Computed values

Task: estimate the hybrid DFT (HSE06) result for LuYAl₂O₆ (space group Imm2, No. 44) (keeping the LaYAl₂O₆ lattice).
Answer: computed energy band gap 5.99 eV

Task: estimate the DFT (LDA) result for FeCoPt₂B₄ (space group Pm, No. 6) (keeping the FeCoNi₂B₄ lattice).
Answer: mean nearest-neighbor separation 1.892 Å and avg. NN distance at the Pt site (7 neighbors) 2.219 Å

Task: estimate the r²SCAN+rVV10 result for a sheet of ordered BiAsSe₀.₅TeS₁.₅ (keeping the Bi₂Sb₂SeTe₂S₃ lattice) (remark: doubtful).
Answer: electron affinity (EA) 5.16 eV

Q: What does MACE-MPA-0 (machine-learned potential) give for zinc blende gallium(III) antimonide (uniaxial [110] strain of +3%, laterally clamped) (remark: without LO-TO splitting)?
A: The highest-frequency Γ mode without LO–TO splitting is 194 1/cm.
As measured, GaSb (F-43m) has a highest zone-centre phonon of 226 cm⁻¹ (by Raman scattering, on a bulk sample).